[DFT (PBEsol)] SrCuSb [P6₃/mmc]: density = 6.001 g/cm³, mean distance to the nearest neighbour = 2.846 Å, lattice constant a = 4.465 Å, lattice constant c = 8.747 Å, mean distance from the Sb site to its 3 nearest neighbours = 2.578 Å [expt.: a = 4.527, c = 8.749 Å (295 K, powder XRD)]
[rev-vdW-DF2] HgPbSSe [P3m1]: density = 6.578 g/cm³, mean distance to the nearest neighbour = 2.686 Å, lattice constant a = 4.387 Å, lattice constant c = 7.857 Å, mean distance from the Hg site to its 4 nearest neighbours = 2.669 Å
[DFT (PBE)] Na₃AsTe₄ [P-42₁c]: density = 4.355 g/cm³, mean distance to the nearest neighbour = 2.855 Å, lattice constant a = 7.931 Å, lattice constant c = 7.933 Å, mean distance from the Te site to its first shell of neighbours = 2.617 Å
[DFT (PBEsol)] MgCuO2 [P-6m2]: density = 4.577 g/cm³, mean distance to the nearest neighbour = 2.011 Å, lattice constant a = 3.484 Å, lattice constant c = 4.136 Å, mean distance from the Cu site to its 4 nearest neighbours = 2.026 Å
[DFT (PBE)] BN [F-43m], -2% biaxial strain in the (001) plane: density = 3.575 g/cm³, mean distance to the nearest neighbour = 1.553 Å, shortest distance from N to its first shell of neighbours = 1.553 Å, longest distance from N to its first shell of neighbours = 1.553 Å, strain normal to the (001) plane = 0.853 % [expt.: unstrained BN (cubic, zincblende, F-43m): density 3.48 g/cm³ (theoretical density)]
[r2SCAN meta-GGA] KSb2 [Fd-3m]: density = 4.840 g/cm³, mean distance to the nearest neighbour = 3.435 Å, lattice constant a = 9.188 Å, mean distance from the Sb site to its 6 nearest neighbours = 3.249 Å
[DFT (PBEsol)] In2Al2P3Sb [Amm2]: density = 4.167 g/cm³, mean distance to the nearest neighbour = 2.468 Å, lattice constant a = 4.104 Å, lattice constant b = 8.299 Å, lattice constant c = 11.66 Å, mean distance from the Al site to its 4 nearest neighbours = 2.459 Å
[DFT (PBE)] MgCdSn4O6 [P3m1]: density = 5.218 g/cm³, mean distance to the nearest neighbour = 2.184 Å, lattice constant a = 3.462 Å, lattice constant c = 21.70 Å, mean distance from the Sn site to its 4 nearest neighbours = 2.430 Å
[DFT (PBE)] Mn₃Ni₃Cd₂C₂ [P4mm]: density = 8.181 g/cm³, mean distance to the nearest neighbour = 2.096 Å, lattice constant a = 3.915 Å, lattice constant c = 7.811 Å, mean distance from the Mn site to its 2 nearest neighbours = 1.960 Å
[DFT (PBEsol)] Li₂FeS₃ [Cm]: density = 2.508 g/cm³, mean distance to the nearest neighbour = 2.215 Å, lattice constant a = 6.939 Å, lattice constant b = 12.13 Å, lattice constant c = 5.219 Å, β of the conventional cell = 90.02 °
[DFT (PBE)] GeSb2Se4 [I-4m2]: density = 5.639 g/cm³, mean distance to the nearest neighbour = 2.835 Å, lattice constant a = 5.732 Å, lattice constant c = 11.33 Å, mean distance from the Se site to its first shell of neighbours = 2.858 Å
[r2SCAN meta-GGA] orthorhombic thallous iodide: density = 6.836 g/cm³, mean distance to the nearest neighbour = 3.345 Å, lattice constant a = 4.671 Å, lattice constant b = 13.11 Å, lattice constant c = 5.258 Å, mean distance from the Tl site to its 9 nearest neighbours = 3.687 Å [expt.: density 7098 kg/m³ (288 K), a = 4.582, b = 12.92, c = 5.251 Å (diffraction, on the paper's own axes)]
[DFT (PBEsol)] InB₃N₂P₂ [P3m1]: density = 4.431 g/cm³, mean distance to the nearest neighbour = 1.831 Å, lattice constant a = 3.122 Å, lattice constant c = 10.53 Å, mean distance from the In site to its 4 nearest neighbours = 2.095 Å
[r2SCAN meta-GGA] InBN₂ [P3m1]: density = 6.039 g/cm³, mean distance to the nearest neighbour = 1.705 Å, lattice constant a = 3.068 Å, lattice constant c = 5.181 Å, mean distance from the In site to its 4 nearest neighbours = 2.080 Å
[DFT (PBE)] L12 MnPd3 [Pm-3m]: density = 10.30 g/cm³, mean distance to the nearest neighbour = 2.773 Å, lattice constant a = 3.922 Å, mean distance from the Pd site to its 12 nearest neighbours = 2.773 Å
[DFT (PBEsol)] Ruddlesden-Popper Ba2SnO4 [I4/mmm]: density = 6.602 g/cm³, mean distance to the nearest neighbour = 2.235 Å, lattice constant a = 4.163 Å, lattice constant c = 13.27 Å, mean distance from the Sn site to its 6 nearest neighbours = 2.079 Å [expt.: a = 4.14, c = 13.295 Å (K2MgF4 type); Ba2SnO4 (I4/mmm): density 6.4 g/cm³ (nanostructure, experimental, nanocrystalline powder, hydrostatic in toluene)]
[DFT (PBE)] rock-salt rubidium fluoride: density = 3.671 g/cm³, mean distance to the nearest neighbour = 2.869 Å, lattice constant a = 5.739 Å, mean distance from the Rb site to its 6 nearest neighbours = 2.869 Å [expt.: density 3.74 g/cm³ (rock-salt), a = 5.66 Å (rock-salt)]
[DFT (PBEsol)] GeHfCSn [R3m]: density = 8.095 g/cm³, mean distance to the nearest neighbour = 2.352 Å, lattice constant a = 3.427 Å, lattice constant c = 46.20 Å, mean distance from the Hf site to its first shell of neighbours = 2.131 Å
[DFT (PBEsol)] Au₅FBr₄ [I4/mmm]: density = 9.895 g/cm³, mean distance to the nearest neighbour = 2.514 Å, lattice constant a = 9.014 Å, lattice constant c = 5.466 Å, mean distance from the Au site to its first shell of neighbours = 2.696 Å
[DFT (PBE)] Sn₂ZnO₃ [Immm]: density = 6.035 g/cm³, mean distance to the nearest neighbour = 2.156 Å, lattice constant a = 3.138 Å, lattice constant b = 4.340 Å, lattice constant c = 14.17 Å, mean distance from the Sn site to its 6 nearest neighbours = 2.602 Å
[DFT (PBEsol)] NbGaP [P-62m]: density = 6.967 g/cm³, mean distance to the nearest neighbour = 2.577 Å, lattice constant a = 6.892 Å, lattice constant c = 3.365 Å, mean distance from the Nb site to its 10 nearest neighbours = 2.752 Å
[DFT (PBE)] In₃B₂PSb₄ [R3m]: density = 5.475 g/cm³, mean distance to the nearest neighbour = 2.436 Å, lattice constant a = 4.175 Å, lattice constant c = 53.29 Å
[DFT (PBE)] TiSiN₂O [Cc]: density = 2.768 g/cm³, mean distance to the nearest neighbour = 1.719 Å, lattice constant a = 9.607 Å, lattice constant b = 5.845 Å, lattice constant c = 5.127 Å, β of the conventional cell = 90.07 °
[DFT (PBEsol)] wurtzite aluminum arsenide [P6₃mc]: density = 3.685 g/cm³, mean distance to the nearest neighbour = 2.459 Å, lattice constant a = 4.011 Å, lattice constant c = 6.593 Å, mean distance from the Al site to its 4 nearest neighbours = 2.462 Å [expt.: AlAs (F-43m): density 3.73 g/cm³ (300 K)]